Relaxed structures from a DFT study of Li on Zr's site in Pb2ZrTiO6 (R3m)

They can include metastable forms and reference structures, such as a clean host or a free molecule. Learned potentials proposed many of the starting structures, and made any amorphous part.

A periodic cell (LiO36Pb12Ti6Zr5, charge -1), relaxed in HSE06 with forces of up to 0.17 eV/Å left:
60
Lattice="5.7339 -6.621 -4.7477 -2.867 8.2762 -4.7477 5.7339 6.621 4.7477" pbc="T T T"
O 4.135 2.255 -7.556
Ti 2.92 1.733 -6.231
O 4.373 5.669 -5.414
O 7.079 5.703 -5.369
O 5.731 -1.688 -5.295
O 2.782 3.293 -5.27
O 1.44 5.769 -5.335
O 4.257 0.799 -5.247
Pb 5.818 3.505 -4.964
Pb 2.859 -1.612 -4.777
Pb 0.173 3.278 -4.743
Zr 5.727 0.062 -3.891
Zr 8.651 5.016 -3.928
Zr 2.906 5.071 -3.89
O 7.287 -1.092 -2.939
O 7.139 4.02 -2.925
O 1.398 4.062 -2.885
O 2.714 6.773 -2.869
O 7.177 9.035 -2.883
O 4.326 -0.966 -2.844
O 4.361 4.137 -2.827
O 8.418 6.617 -2.782
O 1.385 9.01 -2.819
O 4.192 9.08 -2.787
O 5.819 1.652 -2.749
O 0.823 10.328 -2.594
Pb 5.579 -3.142 -2.496
Pb 8.53 1.984 -2.502
Pb 6.002 6.696 -2.454
Pb -0.005 6.923 -2.508
Pb 2.799 1.83 -2.281
Ti 2.836 -1.638 -1.488
Ti 8.568 -1.479 -1.461
Ti -0.029 3.367 -1.466
Ti 5.709 3.392 -1.542
Ti 2.982 8.282 -1.498
O 2.952 -0.044 -0.596
O 1.338 2.45 -0.567
O 4.42 2.493 -0.598
O 7.213 2.555 -0.563
O 5.841 4.995 -0.594
O 2.788 9.87 -0.559
O 8.571 -0.004 -0.538
O 10.041 2.472 -0.541
O 1.456 7.349 -0.548
O 4.195 7.337 -0.488
O 7.068 7.494 -0.54
O 4.323 12.454 -0.514
Pb 5.346 0.306 -0.217
Pb 2.77 5.178 -0.211
Pb 0.084 0.294 0.008
Li 2.588 1.564 0.723
Zr 8.524 1.689 0.883
Zr 5.731 6.604 0.893
O 4.21 5.458 1.824
O 8.66 3.408 1.88
O 7.277 5.746 1.877
O 5.71 8.323 1.875
O 4.314 10.64 1.885
Pb 5.63 3.379 2.229

A periodic cell (LiO36Pb12Ti6Zr5, charge -2, net moment 1 μB), relaxed in HSE06:
60
Lattice="5.7339 -6.621 -4.7477 -2.867 8.2762 -4.7477 5.7339 6.621 4.7477" pbc="T T T"
O 4.202 2.45 -7.567
Pb 3.329 4.755 -7.249
Ti 2.837 1.642 -6.221
O 5.657 -1.711 -5.25
O 4.3 0.861 -5.321
O 2.859 3.304 -5.312
O 4.334 5.738 -5.321
O 1.418 5.826 -5.264
O 7.136 5.752 -5.336
Pb 2.904 -1.628 -4.701
Pb 5.711 3.342 -4.705
Zr 5.755 -0.02 -3.874
Zr 2.818 4.972 -3.885
Zr 8.617 5.055 -3.931
O 7.226 -0.948 -2.875
O 4.186 -0.776 -2.867
O 5.753 1.75 -2.884
O 1.312 4.089 -2.865
O 4.384 4.118 -2.891
O 7.113 4.086 -2.916
O 2.911 6.72 -2.888
O 8.642 6.727 -2.866
O 7.238 9.045 -2.854
O 4.218 9.078 -2.899
O 1.535 9.025 -2.831
Pb -0.022 7.116 -2.552
Pb 2.396 11.319 -2.535
Pb 8.654 1.84 -2.449
Pb 5.68 6.643 -2.424
Pb 2.917 1.566 -2.214
Ti 2.876 -1.766 -1.49
Ti 8.592 -1.583 -1.469
Ti 5.763 3.321 -1.503
Ti -0.011 3.391 -1.511
Ti 2.865 8.249 -1.471
O 2.778 -0.076 -0.566
O 8.567 -0.016 -0.561
O 1.322 2.473 -0.574
O 4.388 2.503 -0.568
O 7.192 2.524 -0.592
O 10.013 2.452 -0.611
O 5.723 4.979 -0.609
O 1.444 7.446 -0.569
O 7.166 7.43 -0.573
O 4.332 7.475 -0.597
O 2.845 9.905 -0.587
O 4.364 12.36 -0.526
Pb 5.571 0.105 0.048
Pb 0.331 0.251 -0.021
Pb 2.871 4.698 0.038
Pb 5.7 9.897 0.006
Li 2.894 1.645 0.931
Zr 8.635 1.656 0.881
Zr 5.724 6.568 0.901
O 8.669 3.431 1.834
O 5.693 8.332 1.844
O 4.3 10.612 1.841
O 2.862 3.376 1.892
O 4.19 5.69 1.854
O 7.238 5.732 1.866

A periodic cell (LiO36Pb12Ti6Zr5, charge -3), relaxed in HSE06 with forces of up to 0.10 eV/Å left:
60
Lattice="5.7339 -6.621 -4.7477 -2.867 8.2762 -4.7477 5.7339 6.621 4.7477" pbc="T T T"
O 4.196 2.422 -7.572
Ti 2.846 1.648 -6.223
O 4.297 0.854 -5.314
O 2.869 3.296 -5.302
O 4.333 5.744 -5.313
O 7.133 5.747 -5.325
O 1.417 5.815 -5.265
O 5.67 -1.711 -5.249
Pb 2.899 -1.635 -4.705
Pb 5.716 3.356 -4.714
Zr 5.754 -0.015 -3.884
Zr 2.822 4.973 -3.885
Zr 8.618 5.056 -3.924
O 7.225 -0.933 -2.869
O 4.196 -0.795 -2.874
O 5.745 1.75 -2.884
O 1.315 4.081 -2.872
O 4.394 4.12 -2.895
O 7.116 4.072 -2.921
O 2.909 6.711 -2.883
O 4.224 9.067 -2.896
O 8.62 6.708 -2.845
O 1.536 9.017 -2.833
O 7.228 9.047 -2.842
Pb -0.023 7.151 -2.575
Pb 6.165 -3.51 -2.522
Pb 2.423 11.337 -2.55
Pb 8.653 1.834 -2.447
Pb 5.689 6.659 -2.42
Pb 2.907 1.567 -2.212
Ti 2.878 -1.757 -1.487
Ti 8.592 -1.597 -1.469
Ti 5.757 3.318 -1.505
Ti -0.005 3.389 -1.506
Ti 2.86 8.256 -1.475
O 2.808 -0.084 -0.568
O 8.575 -0.018 -0.561
O 1.32 2.481 -0.577
O 4.389 2.516 -0.571
O 7.187 2.514 -0.594
O 10.01 2.461 -0.607
O 5.732 4.98 -0.61
O 7.163 7.435 -0.568
O 1.442 7.456 -0.565
O 4.332 7.473 -0.597
O 2.849 9.9 -0.584
O 4.363 12.37 -0.518
Pb 5.58 0.093 0.033
Pb 0.299 0.221 -0.046
Pb 2.865 4.706 0.043
Pb 5.705 9.905 0.007
Li 2.89 1.655 0.944
Zr 8.632 1.652 0.884
Zr 5.726 6.572 0.896
O 8.648 3.422 1.84
O 5.691 8.336 1.841
O 4.304 10.61 1.839
O 2.861 3.388 1.903
O 4.203 5.693 1.865
O 7.239 5.74 1.87

A periodic cell (LiO36Pb12Ti6Zr5, charge -2, net moment 1 μB), relaxed in HSE06 with forces of up to 0.12 eV/Å left:
60
Lattice="5.7339 -6.621 -4.7477 -2.867 8.2762 -4.7477 5.7339 6.621 4.7477" pbc="T T T"
O 3.018 0.164 -7.699
O 4.286 2.489 -7.493
Ti 2.863 1.661 -6.191
O 4.286 0.857 -5.297
O 2.803 3.292 -5.285
O 4.335 5.736 -5.303
O 7.159 5.788 -5.33
O 5.623 -1.711 -5.233
O 1.389 5.872 -5.235
Pb 2.879 -1.614 -4.728
Pb 5.722 3.372 -4.713
Pb 2.815 8.331 -4.701
Zr 5.729 -0.011 -3.861
Zr 2.792 4.952 -3.884
Zr 8.609 5.058 -3.931
O 7.345 9.065 -2.978
O 7.185 -0.946 -2.865
O 5.766 1.767 -2.886
O 4.366 4.101 -2.902
O 7.098 4.137 -2.909
O 2.965 6.697 -2.88
O 4.27 9.073 -2.891
O 4.15 -0.733 -2.835
O 1.312 4.086 -2.823
O 1.579 8.986 -2.842
Pb -0.004 7.115 -2.562
Pb 6.185 -3.423 -2.521
Pb 8.629 1.798 -2.474
Pb 2.499 11.359 -2.528
Pb 5.587 6.584 -2.445
Pb 2.846 1.561 -2.217
Ti 2.839 -1.824 -1.527
Ti 8.616 -1.6 -1.479
Ti 5.719 3.291 -1.499
Ti -0.054 3.416 -1.521
Ti 2.834 8.261 -1.469
O 9.969 2.463 -0.657
O 8.524 -0.007 -0.578
O 4.355 2.48 -0.583
O 7.168 2.527 -0.573
O 5.648 4.971 -0.61
O 1.438 7.429 -0.562
O 7.182 7.41 -0.622
O 4.329 7.486 -0.593
O 2.824 9.901 -0.573
O 4.355 12.253 -0.598
O 2.565 -0.11 -0.548
O 1.24 2.435 -0.532
Pb 2.88 4.737 0.044
Pb 5.669 9.865 -0.006
Pb 0.401 0.339 0.131
Zr 8.636 1.657 0.831
Zr 5.712 6.573 0.877
Li 2.973 1.697 1.011
O 8.694 3.419 1.83
O 7.206 5.671 1.823
O 5.725 8.333 1.824
O 4.306 10.608 1.825
O 2.893 3.427 1.912
O 4.169 5.755 1.863

A periodic cell (LiO36Pb12Ti6Zr5, charge +1), relaxed in HSE06 with forces of up to 0.12 eV/Å left:
60
Lattice="5.7339 -6.621 -4.7477 -2.867 8.2762 -4.7477 5.7339 6.621 4.7477" pbc="T T T"
O 1.8 3.099 -7.682
O 4.39 2.527 -7.548
O 4.645 3.899 -7.411
Pb 2.787 5.01 -7.02
Ti 2.927 1.582 -6.094
O 5.858 -1.579 -5.466
O 1.403 5.553 -5.416
O 7.027 5.598 -5.408
O 4.239 5.815 -5.44
O 3.035 3.258 -5.258
O 4.251 0.713 -5.189
Pb 5.736 3.4 -4.819
Zr 5.874 -0.035 -3.881
Zr 2.901 4.931 -3.883
Zr 8.567 5.181 -3.908
O 4.604 -1.447 -2.958
O 7.41 -1.095 -2.964
O 1.713 -0.677 -2.893
O 7.216 4.044 -2.892
O 1.349 4.085 -2.934
O 4.472 4.157 -2.857
O 2.807 6.673 -2.902
O 8.583 6.937 -2.893
O 5.721 1.613 -2.802
O 1.754 9.149 -2.826
O 4.476 8.928 -2.737
Pb 8.637 2.068 -2.593
Pb 0.163 6.611 -2.465
Pb 5.59 6.676 -2.414
Pb 2.918 1.713 -2.266
Ti 2.767 -1.671 -1.565
Ti 0.027 3.382 -1.569
Ti 8.657 -1.464 -1.46
Ti 5.739 3.319 -1.456
Ti 2.863 8.376 -1.549
O 3.165 -0.097 -0.683
O 1.3 2.438 -0.683
O 7.175 2.444 -0.564
O 9.964 2.666 -0.647
O 4.269 7.223 -0.56
O 7.115 7.557 -0.601
O 4.259 12.538 -0.597
O 8.76 -0.025 -0.47
O 4.377 2.567 -0.525
O 5.881 4.942 -0.524
O 1.485 7.43 -0.547
O 3.009 9.908 -0.529
Pb 2.978 5.118 -0.184
Pb 5.525 0.101 -0.082
Pb 8.626 4.913 -0.111
Pb 5.678 9.968 -0.087
Pb 0.186 0.425 -0.023
Li 3.114 1.527 0.755
Zr 8.577 1.721 0.831
Zr 5.757 6.627 0.898
O 8.304 3.445 1.816
O 5.575 8.387 1.808
O 4.344 10.842 1.785
O 4.303 5.503 1.877
Pb 5.682 3.208 2.212

A periodic cell (LiO36Pb12Ti6Zr5, charge +3), relaxed in HSE06 with forces of up to 0.13 eV/Å left:
60
Lattice="5.7339 -6.621 -4.7477 -2.867 8.2762 -4.7477 5.7339 6.621 4.7477" pbc="T T T"
O 3.9 2.582 -7.608
Ti 2.885 1.766 -6.255
O 4.642 5.256 -5.507
O 5.547 -1.529 -5.418
O 1.567 5.934 -5.391
O 4.511 1.284 -5.283
O 2.633 3.333 -5.277
O 7.327 6.018 -5.264
Pb 0.086 3.248 -4.775
Pb 5.548 3.262 -4.715
Zr 5.758 -0.094 -3.868
Zr 8.657 5.025 -3.883
Zr 2.798 5.069 -3.916
O 6.997 4.01 -3.169
O 4.041 -0.809 -2.973
O 4.317 3.954 -3.018
O 2.849 6.904 -2.974
O 3.783 9.411 -3.044
O 7.15 -1.229 -2.935
O 5.847 1.695 -2.939
O 1.297 4.287 -2.884
O 8.687 6.633 -2.682
O 6.956 8.884 -2.739
Pb 8.524 1.898 -2.606
O 1.119 10.963 -2.629
Pb 5.852 -3.455 -2.544
Pb 6.001 6.663 -2.452
Pb -0.003 6.659 -2.434
Pb 2.848 1.739 -2.315
Pb 3.324 11.51 -2.268
O 0.838 9.787 -2.031
Ti 2.995 -1.607 -1.501
Ti -0.064 3.311 -1.468
Ti 5.704 3.321 -1.513
Ti 2.971 8.206 -1.462
Ti 8.745 -1.607 -1.434
O 4.396 2.436 -0.663
O 7.225 2.531 -0.705
O 2.724 -0.053 -0.61
O 5.697 4.948 -0.649
O 1.56 7.401 -0.569
O 4.372 7.483 -0.614
O 3.061 9.956 -0.613
O 8.332 -0.129 -0.486
O 1.39 2.708 -0.534
O 4.421 12.325 -0.482
O 10.075 2.424 -0.443
O 7.244 7.279 -0.431
Pb 5.705 0.269 -0.232
Pb 0.248 0.108 -0.094
Pb 2.818 4.864 -0.14
Pb 8.489 5.011 -0.111
Li 2.665 1.565 0.745
Zr 8.62 1.616 0.798
Zr 5.672 6.568 0.897
O 4.061 5.601 1.798
O 6.92 5.333 1.936
O 4.232 10.541 1.95
O 8.429 3.274 1.957
O 5.784 8.292 1.958

A periodic cell (LiO36Pb12Ti6Zr5, net moment 1 μB), relaxed in HSE06 with forces of up to 0.15 eV/Å left:
60
Lattice="5.7339 -6.621 -4.7477 -2.867 8.2762 -4.7477 5.7339 6.621 4.7477" pbc="T T T"
O 2.999 0.231 -7.66
O 1.737 2.595 -7.691
O 4.444 2.472 -7.565
O 4.93 3.675 -7.388
Ti 2.803 1.648 -6.176
O 5.759 -1.623 -5.368
O 7.12 5.637 -5.437
O 4.377 5.797 -5.37
O 4.313 0.816 -5.318
O 2.945 3.283 -5.309
O 1.456 5.774 -5.349
Pb 2.902 -1.623 -4.769
Pb 5.738 3.433 -4.744
Zr 5.777 0.056 -3.88
Zr 2.869 4.951 -3.943
Zr 8.589 5.143 -3.92
O 7.323 -1.014 -2.922
O 4.318 -0.93 -2.905
O 1.364 4.089 -2.895
O 7.212 4.072 -2.874
O 4.443 4.166 -2.877
O 2.923 6.686 -2.924
O 5.781 1.741 -2.845
O 1.745 9.127 -2.843
O 4.445 8.965 -2.748
Pb 5.62 -3.13 -2.488
Pb 8.622 2.044 -2.538
Pb 5.523 6.656 -2.462
Pb 0.002 6.607 -2.416
Pb 2.921 1.727 -2.271
Ti 2.835 8.377 -1.564
Ti 2.859 -1.617 -1.512
Ti 8.605 -1.481 -1.459
Ti 0.037 3.355 -1.525
Ti 5.762 3.318 -1.442
O 1.312 2.417 -0.652
O 3.02 -0.041 -0.614
O 4.378 2.53 -0.576
O 10.022 2.548 -0.611
O 5.831 4.956 -0.558
O 4.26 7.237 -0.567
O 1.495 7.387 -0.578
O 7.142 7.494 -0.566
O 4.317 12.427 -0.61
O 8.747 -0.01 -0.519
O 7.194 2.47 -0.523
O 3.002 9.885 -0.507
Pb 2.896 5.209 -0.207
Pb 0.112 0.313 -0.132
Pb 5.558 0.068 -0.036
Pb 5.658 9.967 -0.041
Li 3.181 1.526 0.639
Zr 8.644 1.676 0.881
Zr 5.725 6.597 0.875
O 8.628 3.426 1.843
O 4.245 5.467 1.819
O 5.6 8.356 1.821
O 4.357 10.777 1.816
O 7.285 5.784 1.882
Pb 5.734 3.317 2.262

A periodic cell (LiO36Pb12Ti6Zr5, charge +2, net moment 1 μB), relaxed in HSE06 with forces of up to 0.15 eV/Å left:
60
Lattice="5.7339 -6.621 -4.7477 -2.867 8.2762 -4.7477 5.7339 6.621 4.7477" pbc="T T T"
O 3.913 2.542 -7.634
Ti 2.915 1.763 -6.277
O 5.528 -1.555 -5.39
O 1.57 5.883 -5.418
O 4.52 1.292 -5.259
O 2.66 3.322 -5.278
O 4.547 5.346 -5.335
O 7.271 5.931 -5.321
Pb 2.91 -1.649 -4.794
Pb 0.1 3.279 -4.809
Pb 5.442 3.283 -4.545
Zr 8.646 4.966 -3.99
Zr 5.827 -0.081 -3.88
Zr 2.782 5.085 -3.919
O 6.935 4.077 -3.139
O 2.71 6.884 -2.992
O 3.955 9.2 -2.995
O 7.214 -1.238 -2.918
O 4.188 -0.8 -2.933
O 5.832 1.728 -2.932
O 4.228 3.964 -2.882
O 1.213 4.309 -2.919
O 8.619 6.63 -2.8
O 7.02 8.904 -2.767
Pb 8.667 1.885 -2.556
O 0.397 11.016 -2.608
Pb 5.795 -3.406 -2.523
Pb 6.095 6.632 -2.483
Pb 0.064 6.603 -2.442
Pb 2.894 1.674 -2.292
O 0.517 9.931 -1.954
Ti 2.94 -1.597 -1.487
Ti -0.016 3.295 -1.496
Ti 8.712 -1.617 -1.448
Ti 5.737 3.288 -1.433
Ti 3.047 8.204 -1.442
O 7.249 2.504 -0.668
O 4.462 2.376 -0.562
O 1.415 2.676 -0.6
O 5.756 4.909 -0.556
O 1.592 7.278 -0.585
O 4.388 7.419 -0.588
O 2.889 9.83 -0.594
O 2.811 -0.054 -0.545
O 8.416 -0.123 -0.526
O 10.086 2.389 -0.519
O 7.244 7.324 -0.507
O 4.427 12.325 -0.526
Pb 5.747 0.173 -0.197
Pb 2.921 5.008 -0.134
Pb 0.176 0.049 -0.045
Li 2.579 1.573 0.599
Zr 8.602 1.625 0.844
Zr 5.805 6.597 0.888
O 8.575 3.359 1.844
O 4.153 5.591 1.801
O 7.203 5.65 1.944
O 5.78 8.359 1.891
O 4.196 10.542 1.907
Pb 6.048 3.386 2.221

A periodic cell (LiO36Pb12Ti6Zr5, charge -1), relaxed in DD-RSH-CAM with forces of up to 0.14 eV/Å left:
60
Lattice="5.7339 -6.621 -4.7477 -2.867 8.2762 -4.7477 5.7339 6.621 4.7477" pbc="T T T"
O 4.117 2.246 -7.556
Ti 2.916 1.732 -6.229
O 4.365 5.687 -5.418
O 7.071 5.69 -5.39
O 5.741 -1.695 -5.297
O 4.267 0.796 -5.263
O 2.785 3.288 -5.279
O 1.445 5.778 -5.341
Pb 5.83 3.523 -4.957
Pb 5.794 -6.331 -4.72
Pb 2.865 -1.618 -4.746
Pb 0.181 3.277 -4.721
Zr 5.724 0.071 -3.887
Zr 8.66 5.013 -3.927
Zr 2.907 5.064 -3.877
O 7.29 -1.07 -2.924
O 4.323 -0.963 -2.854
O 7.14 4.028 -2.93
O 1.394 4.065 -2.886
O 2.732 6.762 -2.865
O 7.175 9.041 -2.886
O 5.829 1.669 -2.779
O 4.378 4.141 -2.84
O 8.413 6.615 -2.802
O 1.394 8.986 -2.822
O 4.183 9.084 -2.786
O 0.832 10.287 -2.614
Pb 5.574 -3.128 -2.462
Pb 8.534 1.992 -2.478
Pb -0.006 6.925 -2.478
Pb 6.012 6.69 -2.442
Pb 2.801 1.829 -2.253
Ti 5.719 3.39 -1.552
Ti 2.829 -1.644 -1.493
Ti 8.566 -1.469 -1.459
Ti -0.033 3.366 -1.465
Ti 2.983 8.278 -1.504
O 2.958 -0.053 -0.608
O 1.323 2.438 -0.583
O 4.434 2.485 -0.627
O 7.223 2.558 -0.575
O 5.831 4.992 -0.603
O 1.46 7.337 -0.553
O 2.78 9.868 -0.571
O 8.581 -0.001 -0.531
O 10.039 2.476 -0.547
O 4.201 7.347 -0.496
O 7.08 7.479 -0.548
O 4.324 12.447 -0.521
Pb 5.325 0.327 -0.21
Pb 2.767 5.229 -0.194
Li 2.566 1.545 0.739
Zr 8.511 1.685 0.895
Zr 5.733 6.599 0.892
O 4.202 5.478 1.832
O 8.659 3.414 1.873
O 7.275 5.741 1.876
O 5.717 8.325 1.853
O 4.32 10.643 1.883
Pb 5.607 3.366 2.251

A periodic cell (LiO36Pb12Ti6Zr5, charge -2, net moment 1 μB), relaxed in DD-RSH-CAM with forces of up to 0.17 eV/Å left:
60
Lattice="5.7339 -6.621 -4.7477 -2.867 8.2762 -4.7477 5.7339 6.621 4.7477" pbc="T T T"
O 4.199 2.442 -7.566
Pb 3.339 4.752 -7.218
Ti 2.836 1.641 -6.227
O 5.678 -1.708 -5.258
O 4.299 0.858 -5.331
O 2.867 3.308 -5.323
O 1.409 5.816 -5.268
O 4.328 5.75 -5.331
O 7.138 5.753 -5.343
Pb 2.904 -1.628 -4.678
Pb 5.714 3.339 -4.678
Zr 5.759 -0.024 -3.871
Zr 2.81 4.974 -3.88
Zr 8.617 5.061 -3.927
O 7.232 -0.94 -2.878
O 4.196 -0.79 -2.881
O 5.748 1.75 -2.893
O 1.309 4.077 -2.874
O 4.386 4.12 -2.901
O 7.11 4.087 -2.922
O 2.902 6.716 -2.893
O 8.636 6.733 -2.876
O 4.228 9.061 -2.913
O 7.248 9.053 -2.863
O 1.548 9.019 -2.831
Pb -0.022 7.106 -2.517
Pb 2.399 11.311 -2.498
Pb 8.651 1.844 -2.429
Pb 5.681 6.64 -2.399
Pb 2.913 1.573 -2.196
Ti 2.872 -1.772 -1.491
Ti 8.598 -1.576 -1.473
Ti 5.769 3.322 -1.504
Ti -0.021 3.4 -1.514
Ti 2.863 8.249 -1.475
O 2.77 -0.082 -0.59
O 8.58 -0.012 -0.567
O 1.308 2.462 -0.597
O 4.392 2.507 -0.59
O 7.193 2.518 -0.601
O 10.004 2.467 -0.619
O 5.72 4.978 -0.615
O 1.44 7.448 -0.58
O 7.163 7.436 -0.587
O 4.324 7.462 -0.61
O 2.853 9.905 -0.594
O 4.363 12.365 -0.528
Pb 0.332 0.258 -0.002
Pb 5.696 9.893 0.024
Pb 5.589 0.1 0.068
Pb 2.866 4.716 0.054
Zr 8.64 1.659 0.888
Zr 5.721 6.571 0.898
Li 2.899 1.644 0.963
O 8.65 3.432 1.837
O 4.192 5.687 1.849
O 5.678 8.331 1.832
O 4.304 10.618 1.835
O 2.861 3.385 1.894
O 7.237 5.732 1.85

A periodic cell (LiO36Pb12Ti6Zr5, charge -3), relaxed in DD-RSH-CAM with forces of up to 0.14 eV/Å left:
60
Lattice="5.7339 -6.621 -4.7477 -2.867 8.2762 -4.7477 5.7339 6.621 4.7477" pbc="T T T"
O 4.191 2.416 -7.572
Pb 3.297 4.775 -7.246
Ti 2.845 1.649 -6.229
O 5.689 -1.708 -5.258
O 4.297 0.853 -5.323
O 2.872 3.298 -5.313
O 1.411 5.806 -5.269
O 4.327 5.756 -5.323
O 7.136 5.753 -5.331
Pb 2.904 -1.635 -4.683
Pb 5.716 3.355 -4.687
Zr 5.755 -0.02 -3.879
Zr 2.817 4.975 -3.884
Zr 8.619 5.06 -3.918
O 7.232 -0.922 -2.877
O 4.202 -0.806 -2.888
O 5.743 1.752 -2.896
O 1.315 4.071 -2.882
O 4.393 4.121 -2.903
O 7.114 4.073 -2.925
O 2.901 6.709 -2.892
O 8.612 6.709 -2.853
O 4.229 9.052 -2.911
O 7.231 9.051 -2.851
O 1.546 9.011 -2.834
Pb -0.029 7.141 -2.545
Pb 2.425 11.336 -2.514
Pb 8.651 1.83 -2.423
Pb 5.693 6.653 -2.396
Pb 2.907 1.572 -2.193
Ti 2.877 -1.76 -1.487
Ti 8.596 -1.596 -1.476
Ti 5.762 3.319 -1.508
Ti -0.009 3.396 -1.508
Ti 2.858 8.256 -1.478
O 2.808 -0.09 -0.591
O 8.584 -0.017 -0.567
O 1.314 2.478 -0.601
O 4.392 2.521 -0.591
O 7.189 2.515 -0.603
O 10.006 2.472 -0.614
O 5.732 4.979 -0.614
O 7.161 7.438 -0.581
O 1.438 7.454 -0.575
O 4.322 7.457 -0.61
O 2.857 9.898 -0.591
O 4.362 12.376 -0.521
Pb 0.296 0.227 -0.027
Pb 5.7 9.897 0.027
Pb 5.588 0.086 0.05
Pb 2.862 4.714 0.067
Zr 8.634 1.652 0.889
Zr 5.726 6.574 0.894
Li 2.89 1.658 0.979
O 8.633 3.422 1.842
O 5.682 8.333 1.829
O 4.307 10.615 1.834
O 2.863 3.4 1.905
O 4.206 5.695 1.858
O 7.241 5.741 1.855

A periodic cell (LiO36Pb12Ti6Zr5, charge -2, net moment 1 μB), relaxed in DD-RSH-CAM with forces of up to 0.11 eV/Å left:
60
Lattice="5.7339 -6.621 -4.7477 -2.867 8.2762 -4.7477 5.7339 6.621 4.7477" pbc="T T T"
O 3.007 0.183 -7.714
O 4.331 2.473 -7.5
Ti 2.848 1.652 -6.197
O 7.169 5.774 -5.35
O 4.28 0.833 -5.319
O 2.874 3.304 -5.314
O 1.354 5.8 -5.254
O 4.324 5.797 -5.291
O 5.666 -1.719 -5.244
Pb 5.719 3.343 -4.694
Zr 5.701 -0.028 -3.865
Zr 2.777 4.938 -3.884
Zr 8.594 5.052 -3.902
Li 0.191 10.03 -3.368
O 7.391 9.117 -2.979
O 7.201 -0.842 -2.861
O 5.724 1.768 -2.913
O 4.392 4.136 -2.927
O 7.106 4.115 -2.923
O 2.967 6.669 -2.875
O 4.276 9.052 -2.926
O 4.135 -0.837 -2.843
O 1.348 4.02 -2.822
O 1.581 8.921 -2.801
Pb 6.142 -3.434 -2.482
Pb 5.471 6.554 -2.477
Pb -0.003 7.078 -2.503
Pb 8.578 1.605 -2.437
Pb 2.839 1.641 -2.148
Ti 2.9 -1.778 -1.552
Ti 8.612 -1.668 -1.482
Ti 5.731 3.296 -1.513
Ti -0.114 3.423 -1.548
Ti 2.808 8.283 -1.466
O 9.912 2.538 -0.678
O 4.279 12.272 -0.677
O 2.599 -0.162 -0.602
O 8.591 0.024 -0.633
O 1.175 2.366 -0.592
O 4.336 2.531 -0.622
O 7.132 2.485 -0.59
O 5.7 4.969 -0.642
O 4.319 7.441 -0.632
O 7.188 7.461 -0.608
O 2.913 9.895 -0.563
O 1.425 7.455 -0.542
Pb 8.554 4.953 0.003
Pb 5.631 9.863 -0.008
Pb 5.658 0.136 0.098
Pb 0.49 0.33 0.15
Pb 2.87 4.726 0.084
Zr 8.676 1.62 0.813
Zr 5.692 6.6 0.83
O 8.582 3.391 1.801
O 7.151 5.632 1.785
O 4.192 5.707 1.82
O 5.617 8.344 1.787
O 4.38 10.726 1.811
O 2.746 3.489 1.948
Pb 5.778 3.332 2.325

A periodic cell (LiO36Pb12Ti6Zr5, charge +1), relaxed in DD-RSH-CAM with forces of up to 0.13 eV/Å left:
60
Lattice="5.7339 -6.621 -4.7477 -2.867 8.2762 -4.7477 5.7339 6.621 4.7477" pbc="T T T"
O 1.763 3.123 -7.719
O 4.335 2.517 -7.553
O 4.592 3.886 -7.424
Pb 2.749 4.953 -6.98
Ti 2.944 1.566 -6.078
O 5.836 -1.578 -5.464
O 4.238 5.799 -5.487
O 1.388 5.558 -5.409
O 7.034 5.628 -5.399
O 2.985 3.283 -5.3
O 4.26 0.738 -5.175
Pb 5.766 3.387 -4.804
Zr 5.893 -0.044 -3.864
Zr 2.903 4.929 -3.872
Zr 8.568 5.203 -3.893
O 4.657 -1.47 -2.951
O 7.46 -1.007 -2.953
O 1.71 -0.717 -2.893
O 1.335 4.11 -2.939
O 4.474 4.14 -2.879
O 7.213 4.054 -2.916
O 2.839 6.66 -2.9
O 8.59 6.925 -2.851
O 5.765 1.634 -2.838
O 1.73 9.091 -2.829
O 4.441 8.958 -2.743
Pb 8.642 2.076 -2.599
Pb 0.191 6.628 -2.437
Pb 5.612 6.667 -2.382
Pb 2.908 1.711 -2.221
Ti 2.76 -1.702 -1.563
Ti 0.017 3.4 -1.575
Ti 2.875 8.371 -1.569
Ti 8.647 -1.449 -1.455
Ti 5.747 3.323 -1.476
O 3.16 -0.123 -0.697
O 1.281 2.437 -0.711
O 9.965 2.671 -0.678
O 4.415 2.516 -0.561
O 7.208 2.498 -0.592
O 5.839 4.949 -0.555
O 4.277 7.235 -0.559
O 1.503 7.396 -0.572
O 7.133 7.538 -0.587
O 2.967 9.902 -0.559
O 4.25 12.504 -0.608
O 8.744 -0.022 -0.457
Pb 3.014 5.18 -0.168
Pb 5.484 0.097 -0.083
Pb 8.664 4.892 -0.086
Pb 5.673 9.953 -0.06
Pb 0.165 0.474 -0.014
Li 3.107 1.504 0.819
Zr 8.542 1.724 0.818
Zr 5.783 6.623 0.909
O 8.338 3.456 1.808
O 5.611 8.387 1.798
O 4.33 10.82 1.764
O 4.321 5.52 1.886
Pb 5.667 3.218 2.276
